r2SCAN+D3(BJ)-ATM predicts that an iodine-for-selenium substitution (next to 1 Nb and 2 Zr) in a sheet of zirconium niobium selenide Zr2NbSe6 (1 of 18 replaced) (remark: doubtful: the cells may differ in a second way, such as a distortion that only some of them made, so their differences needn't come from the stated change) has a ΔE_sub of 0.20 eV.
r2SCAN gives a neutral Au-on-Pd antisite in ZrRhPdAu (Pmmm) (32-atom cell) (remark: doubtful: the average over energy may be far from the value at the Fermi level itself, and can even change the other way) a N(E) within ~0.4 eV of E_F of 0.553 states/eV per atom.
rVV10 predicts that a neutral sulfur-on-gallium antisite defect (next to 1 In and 3 S) in ordered In0.75Ga0.25Se0.875S0.125 (P3m1, #156) (periodic cell with 48 atoms) has a computed max. energy gap near E_F of 0.201 eV and a computed energy gap between occupied and unoccupied states of 0.000 eV.
PBEsol gives GdCu2Si2 (I4/mmm) a lattice constant a of 3.958 Å, a length of lattice vector c of 9.866 Å, a crystallographic density D_x of 7.317 g cm⁻³, an average nearest-neighbor distance of 2.492 Å and a shortest interatomic distance d_min of 2.349 Å. Experimentally, it has a = 3.922, c = 9.993 Å (diffraction).
HSE06 predicts that a neutral platinum self-interstitial in titanium tin platinum sulfide TiSnPtS6 (Cm, #8) (periodic cell with 27 atoms) has a computed max. energy gap near E_F of 0.595 eV and a computed energy gap between occupied and unoccupied states of 0.000 eV.
r2SCAN gives a neutral aluminum-on-hafnium antisite defect in HfIr4Al3 intermetallic (P4/mmm, #123) (32-atom supercell, elemental reference states) an E_f of 0.53 eV.
HSE06 predicts that HfGa2Al3 intermetallic (P-4m2, #115) has a cell volume per atom of 18.0 Å³ per atom.
r2SCAN predicts that the (001) facet of manganese iron boride MnFeB3 (Cmcm, #63) (slab thickness = 10.3 Å) has an E_surf of 2.57 J m-2.
HSE06 gives the (100) facet of ScRu4Sn3 intermetallic (I4/mmm, #139) (slab thickness = 9.0 Å) (remark: doubtful) a N(E) within ~0.2 eV of E_F of 0.250 states/eV per atom.
WC predicts that a germanium-for-carbon substitution (next to 4 Si) in HfWSi2C4 (P3m1, #156) (1 of 16 replaced) (remark: doubtful: it includes the strain energy of another functional's geometry) has a ΔE_sub of 2.24 eV.
HSE06 predicts that SrLa3Ag2Zn2 intermetallic (Cm, #8) has a cell volume per atom of 29.0 Å³ per atom.
PBEsol gives Ag substituting for Sn in A15 Nb3Sn (Pm-3n) (1 in 8) a N(E) within ~0.4 eV of E_F of 1.156 states/eV per atom.